First-principles data

PBEsol run on B2AlP2As in I-4m2 finished: polycrystalline transverse sound velocity = 5.079 km/s, Debye temperature ΘD from the average sound velocity = 678.1 K
PBEsol run on L-Mg₂NF, at 20 gigapascals finished: average volume per atom = 9.4 Å³/atom; vs experiment: Mg2NF (I41/amd) at ambient pressure: volume = 11.00 Å³/atom (diffraction)